Formula  Symmetry  System  Method  Remark  Result  experiment
ScSbS$_{3}$  -  Pb atom occupying a Sc lattice site in a sheet, 25% Pb doping  GGA-PBEsol  -  thickness d from the bottommost to the topmost atom 6.241 Å; average distance from the impurity site to the 6 nearest atoms 2.836 Å; per-atom area change ΔA/A$_{0}$ 2.624 %  -
GaSc$_{3}$O$_{6}$  R-3  neutral Sc-on-Ga antisite defect, supercell of 40 atoms  r²SCAN+rVV10  -  calculated max. energy gap near E$_{F}$ 4.750 eV; calculated energy of the lowest unoccupied state relative to the highest occupied state 4.750 eV  -
vacancy-ordered double perovskite Cs$_{2}$PtBr$_{6}$(110) surface  Fm-3m  11.3 Å thin film  HSE06@PBE  -  calculated energy band gap 2.39 eV  bulk Cs2PtBr6 (Fm-3m): optical gap = 1.88 eV (powder)
Ca$_{2}$HfZrS$_{6}$  R3  Se atom occupying a S lattice site (site 2 of 2), 1 in every 18 substituted  GGA-PBEsol  doubtful: it includes the strain energy of another functional's geometry  energy of substitution 0.40 eV  -
SnGe$_{2}$SeTe$_{2}$  P3m1  -  PET-OMAD-S (machine-learned potential)  -  ΔH$_{f}$ -0.19 eV per atom  -
InSbTe$_{3}$  -  Bi atom occupying a Te lattice site (next to 3 In and 3 Sb) in a sheet, 1 in every 12 substituted  PBE+D3(BJ)  doubtful: it includes the strain energy of another functional's geometry  energy of substitution 0.97 eV  -
CsTlPb$_{2}$Br$_{6}$  Pmn2$_{1}$  -  revPBE  doubtful: it includes the strain energy of another functional's geometry  formation energy referenced to the Pnma phases of CsPbBr$_{3}$ and TlPbBr$_{3}$ 1.482 meV per atom  -
GaAl$_{5}$As$_{6}$  Cm  -  GGA-PBE  -  unit-cell parameter a 15.05 Å; b-axis lattice constant 4.054 Å; c lattice constant 9.670 Å  -
KNaIn2Te4  I422  -  r²SCAN  -  theoretical density 4.957 g/cm³; mean nearest-neighbor separation 3.035 Å; average nearest-neighbor distance around K (CN = 10) 3.648 Å; average nearest-neighbor distance around Na (CN = 10) 3.648 Å  -
PdIn$_{2}$(010) surface  I4/mmm  3.7 Å thin film  r²SCAN  -  surface energy 0.70 J/m2  -
Ga$_{2}$TeSe  P6$_{3}$mc  2D form, 1 monolayer  rev-vdW-DF2  doubtful  E$_{vac}$ − E$_{CBM}$ 4.48 eV  -
SnPtS$_{2}$Se$_{2}$  C2/m  2D form, 1 monolayer  HSE06@PBE  -  calculated E$_{g}$ (direct) 1.776 eV  -